{"compound": "orthorhombic tantalum iridium telluride", "space_group": "Pmn2_1", "system": "-1% (001) biaxial strain", "method": "PBE+D3(BJ)", "mean atomic volume [Å3/atom]": 25.0}
{"compound": "tetragonal C3 Ge1 Pb4", "space_group": "P-4m2", "method": "DFT (r2SCAN)", "mean atomic volume [Å3/atom]": 21.8}
{"compound": "ScCdInO4", "space_group": "R3m", "system": "at 5 GPa", "method": "DFT (PBEsol)", "mean atomic volume [Å3/atom]": 13.3}
{"compound": "trigonal Hg1 Mg3 S2 Se2", "space_group": "P3m1", "method": "MACE-MPA-0 (machine-learned potential)", "mean atomic volume [Å3/atom]": 26.2}
{"compound": "rhombohedral Al2 N1 P1", "space_group": "R3m", "method": "BLYP", "mean atomic volume [Å3/atom]": 16.1}
{"compound": "orthorhombic Ge1 O6 Si2", "space_group": "C222", "system": "-1.6% (010) biaxial strain", "method": "rigid-ion Morse (force field)", "mean atomic volume [Å3/atom]": 14.7}
{"compound": "tetragonal Ge3 La1 Rh1", "space_group": "I4mm", "system": "+1.2% (110) biaxial strain", "method": "DFT (PBEsol)", "mean atomic volume [Å3/atom]": 19.7}
{"compound": "ZrSSe", "space_group": "P21/m", "method": "r²SCAN+D3(BJ)", "mean atomic volume [Å3/atom]": 24.3}
{"compound": "rhombohedral lead bromide", "space_group": "R-3m", "expt.": "PbBr2 (Pnma): volume = 30.32 Å³/atom (diffraction)", "method": "rVV10", "mean atomic volume [Å3/atom]": 35.7}
{"compound": "B-Ta2O5", "space_group": "C2/c", "expt.": "Ta2O5 (Pmmm): volume = 12.73 Å³/atom (diffraction)", "method": "optB88-vdW", "mean atomic volume [Å3/atom]": 11.9}
{"compound": "cubic Ti1 Zr1", "space_group": "Pm-3m", "method": "rSCAN", "mean atomic volume [Å3/atom]": 19.9}
{"compound": "cubic Nb1 W1", "space_group": "Pm-3m", "method": "DFT (r2SCAN)", "mean atomic volume [Å3/atom]": 16.8}
{"compound": "tetragonal Ge3 Ir1 La1", "space_group": "I4mm", "system": "pressurized to 6 GPa", "method": "MACE-MPA-0 (machine-learned potential)", "mean atomic volume [Å3/atom]": 19.4}
{"compound": "ZrNi3Si8", "space_group": "C222", "method": "DFT (PBEsol)", "mean atomic volume [Å3/atom]": 13.4}
{"compound": "trigonal Al4 S2 Se1 Te1", "space_group": "P3m1", "method": "PET-MAD-S 1.6+D3(BJ) (machine-learned potential)", "mean atomic volume [Å3/atom]": 24.8}
{"compound": "wurtzite mercury selenide", "space_group": "P6_3mc", "expt.": "HgSe (F-43m): volume = 28.15 Å³/atom (diffraction)", "method": "Stillinger-Weber (force field)", "mean atomic volume [Å3/atom]": 28.1}
{"compound": "MgCo2O3", "space_group": "P3m1", "method": "rigid-ion Morse (force field)", "remark": "not the ground state", "mean atomic volume [Å3/atom]": 12.1}
{"compound": "orthorhombic Cs1 N1 S1", "space_group": "Amm2", "method": "r²SCAN+D4", "mean atomic volume [Å3/atom]": 25.6}
{"compound": "BeO", "space_group": "P42/mnm", "expt.": "volume = 6.97 Å³/atom (diffraction)", "method": "DFT (PBE)", "mean atomic volume [Å3/atom]": 7.3}
{"compound": "orthorhombic Nb1 Se8 Zr3", "space_group": "Pmm2", "method": "PBE+D3(BJ)", "mean atomic volume [Å3/atom]": 23.5}
{"compound": "hexagonal Al2 S1 Se1", "space_group": "P-6m2", "method": "PBE+D3(BJ)", "mean atomic volume [Å3/atom]": 22.9}
{"compound": "monoclinic Cr2 Na1 S4", "space_group": "P2/m", "method": "DFT (r2SCAN)", "mean atomic volume [Å3/atom]": 19.8}
{"compound": "1T-platinum diselenide", "expt.": "volume = 20.18 Å³/atom (diffraction)", "method": "DFT-LDA", "mean atomic volume [Å3/atom]": 19.1}
{"compound": "Pt2TeSe3", "space_group": "P2/m", "method": "PBE+D3(BJ)", "mean atomic volume [Å3/atom]": 20.9}